CaGe2O5 (Pbam) / r2SCANh, of the electrons alone, at long wavelengths / birefringence Δn: 0.090 / n: 1.870
Bi2CaO4 (C2/c) / r2SCANh, of the electrons alone, at long wavelengths / birefringence Δn: 0.151 / n: 2.067
NaAlSi6OC4N14 (P21) / PBE0, of the electrons alone, at long wavelengths / birefringence Δn: 0.261 / n: 1.727
SiO2 (Fdd2) / r2SCAN, of the electrons alone, at long wavelengths / birefringence Δn: 0.017 / n: 1.523; vs experimental value: SiO2 (amorphous): refractive index = 1.46 (glass); SiO2 (quartz (amethyst), P3121): size of the birefringence = 0.009 (single crystal)
PdNiNa4C12 (P4/mmm) / HSE06, of the electrons alone, at long wavelengths / birefringence Δn: 0.052 / n: 1.998
CrAl3Ca4SiBO14 (P1) / HSE06, on the structure from r2SCAN+U, of the electrons alone, at long wavelengths / birefringence Δn: 0.016 / n: 1.722
Zn4Si10O23F2 (P1) / r2SCAN, of the electrons alone, at long wavelengths / birefringence Δn: 0.028 / n: 1.532
V2TaO6 (P1) / HSE06, on the structure from r2SCAN+U, of the electrons alone, at long wavelengths / birefringence Δn: 0.165 / n: 2.255
zinc-blende InAs (F-43m) / HSEsol, of the electrons alone, at long wavelengths / birefringence Δn: 0.000 / n: 3.477; vs experimental value: refractive index = 3.52 (zincblende, 300 K)
Zn2TiO4 (Imma) / r2SCANh, of the electrons alone, at long wavelengths / birefringence Δn: 0.168 / n: 2.142; vs experimental value: Zn2TiO4 (Fd-3m): refractive index = 2.17 (at 589 nm)
La5Sr3Li3O12 (Pm) / HSE06, of the electrons alone, at long wavelengths / birefringence Δn: 0.043 / n: 1.975
TaAl2O4N (Pnma) / r2SCAN, of the electrons alone, at long wavelengths / birefringence Δn: 0.291 / n: 2.055
Al2BeMgSrN4 (P2/m) / HSE06, of the electrons alone, at long wavelengths / birefringence Δn: 0.065 / n: 2.165
Ta2NiO6 (P321) / HSE06, on the structure from r2SCAN+U, of the electrons alone, at long wavelengths / birefringence Δn: 0.096 / n: 2.222
InBiS3 (Pnma) / r2SCAN, of the electrons alone, at long wavelengths / birefringence Δn: 0.253 / n: 2.906
BiLiS2 (R-3m) / r2SCAN, of the electrons alone, at long wavelengths / birefringence Δn: 0.568 / n: 2.943
Sr3CaB8O16 (Pba2) / r2SCAN, of the electrons alone, at long wavelengths / birefringence Δn: 0.139 / n: 1.632
Ti3Cu4O8 (R-3m) / r2SCAN+U, of the electrons alone, at long wavelengths / birefringence Δn: 0.108 / n: 2.616
Ba2SiO4 (P213) / r2SCAN0, of the electrons alone, at long wavelengths / birefringence Δn: 0.000 / n: 1.644; vs experimental value: Ba2SiO4 (Pnma): refractive index = 1.83 (at 589 nm, greatest principal value)
NaCu3Ti2O6 (C2/m) / r2SCAN+U, of the electrons alone, at long wavelengths / birefringence Δn: 0.059 / n: 2.424
Be2BO3F (R32) / r2SCAN, of the electrons alone, at long wavelengths / birefringence Δn: 0.112 / n: 1.488
SrGe3Se4 (R3m) / B3LYP, of the electrons alone, at long wavelengths / birefringence Δn: 0.310 / n: 2.893
AlGaCdSiAs4 (I-4) / r2SCANh, of the electrons alone, at long wavelengths / birefringence Δn: 0.000 / n: 3.182
BaZnO4 (F222) / HSE06, of the electrons alone, at long wavelengths / birefringence Δn: 0.105 / n: 1.803
GeS (P63mc) / HSEsol, of the electrons alone, at long wavelengths / birefringence Δn: 0.868 / n: 2.349; vs experimental value: GeS (Pnma): refractive index = 3.267 (at 589 nm)
Ti2La2O7 pyrochlore / r2SCAN, of the electrons alone, at long wavelengths / birefringence Δn: 0.000 / n: 2.364
Hg5Zn7S12 (C2) / r2SCANh, of the electrons alone, at long wavelengths / birefringence Δn: 0.025 / n: 2.494
Al4LiNa11F24 (R-3) / r2SCAN, of the electrons alone, at long wavelengths / birefringence Δn: 0.002 / n: 1.358
LuBO3 (Imma) / PBE0, of the electrons alone, at long wavelengths / birefringence Δn: 0.150 / n: 1.836
wolframite-type WMgO4 / r2SCANh, of the electrons alone, at long wavelengths / birefringence Δn: 0.195 / n: 1.988; vs experimental value: refractive index = 2.016 (at 1064 nm, middle principal value, prisms)
TiCuLiO3 (R3c) / HSE06, of the electrons alone, at long wavelengths / birefringence Δn: 0.126 / n: 2.326
BiSbOSe2 (C2/m) / HSE06+D3, of the electrons alone, at long wavelengths / birefringence Δn: 0.430 / n: 3.257